Q: What does PBEsol give for monoclinic GeS6Zn4 (space group Cc)?
A: The E_f is -0.60 eV atom⁻¹.

Q: What does PBE give for rhombohedral Li2O6TaV (space group R-3)?
A: The average volume per atom is 10.1 Å3/atom.

Task: estimate the PBE+SOC result for rock-salt yttrium phosphide.
Answer: density of states within about 0.2 eV of the Fermi energy 0.106 states/eV per atom

Q: What does MACE-MPA-0 (machine-learned potential) give for cubic Li2MgPb (space group Fm-3m) (remark: without LO-TO splitting)?
A: The highest optical phonon frequency at Γ is 283 cm^-1.

Task: estimate the PBE+U+D3(BJ) result for rhombohedral AgCu3O2 (space group R-3m).
Answer: average volume per atom 14.2 Å3/atom

Q: What does PBEsol give for a sheet of HfSe2?
A: The a is 3.713 angstrom, the average nearest-neighbor distance is 2.659 angstrom and the thickness between the outermost atoms is 3.146 angstrom.

Task: estimate the PBE+D2 result for rock-salt aluminum nitride (-0.8% biaxial strain parallel to (111)).
Answer: E_strained − E_unstrained 2.439 meV atom⁻¹ and average in-plane stress (tensile positive) -5.843 GPa

Q: What does PBE give for tetragonal NbO6Sr2Zr (space group P4/mmm)?
A: The density is 5.409 g/cm3, the average nearest-neighbor distance is 2.215 angstrom, the a is 4.117 angstrom, the c is 8.249 angstrom and the Nb-site bond length averaged over the 6 nearest neighbours is 2.045 angstrom.

Task: estimate the LDA result for monoclinic Mo2O3S3 (space group C2/m) (5 GPa).
Answer: computed band gap 0.00 eV

Q: What does PBEsol give for Pt (space group Fm-3m)?
A: The c44 is 76.95 GPa, the polycrystalline Poisson's ratio ν (Hill average) is 0.395, the longitudinal wave speed cL in a polycrystal is 4.199 km/s, the vt (polycrystal) is 1.752 km/s and the elastic Debye temperature θD is 239.4 K.
In the lab, it shows a C44 of 76 GPa (fcc), a Poisson's ratio of 0.3961 (298 K, quasi-isotropic), a longitudinal speed of sound of 4.131 km/s (298 K, quasi-isotropic), a transverse speed of sound of 1.67 km/s (298 K) and a Debye temperature of 240 K (calorimetric, low-temperature limit).

Task: estimate the PBE result for orthorhombic O4TaTi (space group Cmmm) (+1.5% biaxial strain parallel to (100)).
Answer: density of states within about 0.2 eV of the Fermi energy 0.536 states/eV per atom, spin polarisation of the electronic states near the Fermi level 63.52 %, largest on-site spin moment 0.556 μB, E_strained − E_unstrained 6.846 meV atom⁻¹ and average in-plane stress (tensile positive) 6.415 GPa

Task: estimate the PET-OMat-S (machine-learned potential) result for ZnSnAs2 (space group P-4m2).
Answer: average volume per atom 26.3 Å3/atom
When ZnSnAs2 (I-42d) is measured, the volume is 25.04 Å³/atom (diffraction).